First-principles data

formula & symmetry & theory & result \\
\hline
MoTeS & Pnma, No. 62 & a Pourbaix diagram (r2SCAN+D4, with tabulated energies of ions and oxides) & share of its atoms other than O and H that dissolve or leave as gas at pH 0 and 0 V 67 %; volume of the solids with oxygen that it turns into at pH 0 and 0 V, over its own 0.0 \\
CsMo3Se3 & P63/m, No. 176 & a Pourbaix diagram (r2SCAN, with tabulated energies of ions and oxides) & share of its atoms other than O and H that dissolve or leave as gas at pH 0 and 0 V 36 %; volume of the solids with oxygen that it turns into at pH 0 and 0 V, over its own 0.0; driving force to decompose in water at pH 0 and 0 V 0.43 eV per atom \\
NiTeSe & P3m1 & a Pourbaix diagram (r2SCAN, with tabulated energies of ions and oxides) & share of its atoms other than O and H that dissolve or leave as gas at pH 0 and 0 V 67 %; volume of the solids with oxygen that it turns into at pH 0 and 0 V, over its own 0.0; driving force to decompose in water at pH 0 and 0 V 0.17 eV per atom \\
Chevrel-phase Mo3Te4 & - & a Pourbaix diagram (r2SCAN+D4, with tabulated energies of ions and oxides) & share of its atoms other than O and H that dissolve or leave as gas at pH 0 and 0 V 43 %; volume of the solids with oxygen that it turns into at pH 0 and 0 V, over its own 0.0 \\